Simulation summary

[DFT-PBEsol] Zn3S2Te (P3m1, No. 156): calculated bandgap = 0.31 eV
[mBJ] PbSnS4 (I-4, No. 82): calculated bandgap = 1.56 eV
[WC] HfGa4GeSi2O14 (Cm, No. 8): calculated bandgap = 2.75 eV
[DFT-PBEsol] Pb2MgS2Se (Imm2, No. 44), +1% (100) biaxial strain: calculated bandgap = 0.62 eV
[DFT-PBE] ReMo3S8 (Pmm2, No. 25), -1.5% (010) biaxial strain: calculated bandgap = 0.00 eV
[PBE0@PBE] Al2GaN3 (P3m1, No. 156), +1% (0001) biaxial strain: calculated bandgap = 4.91 eV; vs measured: Al2GaN3 (alloy, P63mc): band gap = 4.87 eV (film, optical transmittance and reflectance)
[GLLB-SC] tungsten disulfide, freestanding sheet: calculated bandgap = 2.40 eV
[PW91] AlGaO3 (R3c, No. 161), +1% (0001) biaxial strain: calculated bandgap = 4.03 eV; vs measured: AlGaO3 (alloy, R-3c): band gap = 6.45 eV (film, XPS energy-loss onset)